Computed values

compound, space group, theory, calculated energy gap [eV], measured
Au₄ClK₂Rb₃, "R-3m, rhombohedral", HSE06, 1.25, -
K₆LaSb₃, "C2/m, monoclinic", HSE06, 1.69, -
Ba₂Lu₂O₅, "Pbam, orthorhombic", HSE06, 4.33, -
CdCl₂OPb, "C2/m, monoclinic", DD-r²SCANH with spin-orbit coupling, 4.52, -
CsLaS2, R-3m, r²SCAN+rVV10, 2.77, -
Co₂FeRh, "Fm-3m, cubic", r2SCAN, 0.00, -
Au₂CsK, "C2/c, monoclinic", HSE06, 1.50, -
Be₃N₅ReZn, "Cc, monoclinic", GW (G0W0@r²SCAN), 2.28, -
ClCo, "Fm-3m, cubic", HSE06, 2.50, -
P₂Se₆SnSr, "Pc, monoclinic", HSE06, 2.22, -
BFO, "P3m1, trigonal", HSE06, 10.71, -
HfOS, "P2₁3, cubic", r²SCAN+rVV10, 3.25, -
AuGe₄K₃, "Pmmn, orthorhombic", HSE06, 1.17, -
CsLa2I5, I4/mcm, HSE06, 0.77, -
Br₂I₄PdTl₂, "P2₁/c, monoclinic", HSE06, 0.42, -
Br₅Cs₃Na₂, "Pmmm, orthorhombic", r2SCAN, 4.00, -
F₇K₂Mg₂Rb, "I4/mmm, tetragonal", HSE06, 8.99, -
IrSbTe, "P2₁3, cubic", r²SCAN+D4, 0.89, -
KLiSi2O5, Cc, PBEsol, 4.24, -
F₆PbSn₂, "P-1, triclinic", r²SCAN+rVV10, 3.42, -
AsNiU, "P6₃/mmc, hexagonal", r2SCAN, 0.00, -
Se₃SnZr, "Pnma, orthorhombic", HSE06+D3, 1.02, "band gap 1.07 eV (orthorhombic needle-like phase, powder, diffuse reflectance)"
BaLa₂Se₄, "I-42d, tetragonal", HSE06, 2.58, -
CeN₃Th, "C2/m, monoclinic", HSE06, 1.18, -